DFT results

Compound, Symmetry, Case, Theory, Remark, Result, measured
ordered CoNiGe0.5Si0.5, "P4mm, No. 99", -, MACE-MPA-0 (machine-learned potential), without LO-TO splitting, highest optical phonon frequency at Γ 387 cm^-1, -
InGaBi2, C2/m, -, PET-MAD-S 1.6 (machine-learned potential), -, volume per atom 28.3 Å³ per atom, -
Ag4CuNiSn2, "Pm, No. 6", uniaxial strain ε = +1% along [100], PET-OMat-S (machine-learned potential), -, "strain energy E_s 0.188 meV per atom; σ (uniaxial, tension positive) 0.336 GPa", -
ordered Sn0.5Ge0.5O2, "I-4, No. 82", -, DFT (PBEsol), -, calculated E_g (direct) 2.994 eV, -
In2Ga3Al2As7, "R3m, No. 160", -, r2SCAN meta-GGA, -, calculated VBM–CBM gap 0.51 eV, -
BaSrSnO4, Cmcm, -, DFT (PBEsol), -, volume per atom 15.5 Å³ per atom, -
TaVP2O10, P4mm, -, r2SCAN meta-GGA, -, E_onset (α = 10 μm⁻¹) 2.449 eV; power reflection coefficient at 589 nm 18.34 %; refractive index at 589 nm 2.491; optical extinction coefficient at a wavelength of 589 nm 0.117; refractive index at 193 nm 1.971; optical extinction coefficient at a wavelength of 193 nm 1.182, -
Ba3Nb2TiO9, "P-3m1, No. 164", -, r2SCAN meta-GGA, -, D(E) averaged from about 0.4 eV below to about 0.4 eV above E_F 0.241 states/eV per atom, -
Ti2Mo8AlNi, "P-1, No. 2", P = 6 GPa, r2SCAN meta-GGA, -, d_max from Al to its first coordination shell 3.158 angstrom; relative volume change -2.715 %, -
CuPS3, "C2/m, No. 12", "C2/m site ordering, fraction of unlike pairs = 43%", WC, -, D(E) averaged from about 0.4 eV below to about 0.4 eV above E_F 0.357 states/eV per atom, -
C15 ZrCr2, -, (111)-plane biaxial strain: -1.5%, DFT (PBEsol), -, D(E) averaged from about 0.2 eV below to about 0.2 eV above E_F 0.667 states/eV per atom; strain energy E_s 5.215 meV per atom; ⟨σ_∥⟩ (tension positive) -3.903 GPa, -
Ti3V3CN5, "P3m1, No. 156", -, r2SCAN meta-GGA, -, volumetric mass density 5.716 g/cm3; avg. NN distance r_NN 2.076 angstrom; a 2.965 angstrom; c-axis length 14.44 angstrom; V-site bond length averaged over the 6 nearest neighbours 2.073 angstrom, -
Li2BeSn, F-43m, -, r2SCAN meta-GGA, -, bulk elastic modulus 52 GPa, -
Ba3Ni4Ge16, "I4/mmm, No. 139", -, DFT (PBE), -, net spin moment 0.00 μB/atom, -
ordered Cs0.5K1.5S, "P-4m2, No. 115", -, optB88-vdW, -, electron band mass 0.35 mₑ, -
Li2TlAsS4, "I-42m, No. 121", (100)-plane biaxial strain: +0.5%, SCAN, -, electron band mass 0.87 mₑ, -
SrIr2B2, "Fddd, No. 70", -, DFT (PBEsol), -, ΔE_f -0.61 eV per atom, -
ZnGa2S4, P-3m1, -, r²SCAN+D3(BJ), -, calculated E_g (direct) 1.012 eV, -
Zn3InAlS6, "R3, No. 146", -, PET-OMat-S (machine-learned potential), -, bulk elastic modulus 43 GPa, -
ordered Zr6Al0.5Ga0.5O, "R-3, No. 148", (0001)-plane biaxial strain: +0.5%, OFR2, -, D(E) averaged from about 0.4 eV below to about 0.4 eV above E_F 0.883 states/eV per atom, -
C28H12F4N4O2S2, "P-1, No. 2", P = 1 GPa, PET-OMat-S+D3(BJ) (machine-learned potential), -, volume per atom 10.6 Å³ per atom, "C28H12F4N4O2S2 (P-1) at ambient pressure: volume = 11.58 Å³/atom (298 K, diffraction)"
GeSi4C, Imm2, +1.6% uniaxial strain along [010], r2SCAN meta-GGA, -, "D(E) averaged from about 0.2 eV below to about 0.2 eV above E_F 0.015 states/eV per atom; strain energy E_s 3.043 meV per atom; σ (uniaxial, tension positive) 3.527 GPa", -
ZrSi2, P6422, on the lattice of TaSi2, MS0, -, D(E) averaged from about 0.2 eV below to about 0.2 eV above E_F 0.400 states/eV per atom, -
C22H16N2, "P2_1/c, No. 14", P = 2 GPa, rVV10, -, calculated VBM–CBM gap 1.67 eV, -
B11 TiAu, "P4/nmm, No. 129", -, HSE06 hybrid DFT, -, D(E) averaged from about 0.2 eV below to about 0.2 eV above E_F 0.387 states/eV per atom; Fermi velocity averaged over the Fermi surface 5.837 10⁵ m/s, -
IrHgS4, "P2/m, No. 10", -, PET-MAD-S 1.6 (machine-learned potential), -, lowest zone-center optical phonon frequency (negative if imaginary) 63.40 cm^-1, -
BaSrHgSn, "F-43m, No. 216", -, PET-OMAD-S (machine-learned potential), -, v_L (polycrystal) 2.878 km s⁻¹; transverse sound velocity v_t of the polycrystalline aggregate 1.701 km s⁻¹; elastic Debye temperature θ_D 174.1 K, -
ordered In0.5Ga0.5P0.25Sb0.75, "P4mm, No. 99", -, DFT (PBEsol), -, ΔE_f 0.10 eV per atom, -
La5AuS8, "I-4, No. 82", -, HSE06 hybrid DFT, -, calculated VBM–CBM gap 1.64 eV, -
Hf7Si, "I4/mmm, No. 139", -, DFT (PBEsol), doubtful: two programs disagree under PBEsol, optical extinction coefficient at a wavelength of 589 nm 3.493, -
SrCu4Sn2, I4/mcm, "+2.4% biaxial strain in the (001) plane, other dimensions held", PET-MAD-S 1.6 (machine-learned potential), -, strain energy E_s 10.91 meV per atom; ⟨σ_∥⟩ (tension positive) 3.726 GPa, -
C10H18Br2N4S2Sn, P-1, -, optB88-vdW, doubtful: the cell's symmetry or starting geometry may have kept it from a lower structure, electron band mass 3.64 mₑ, -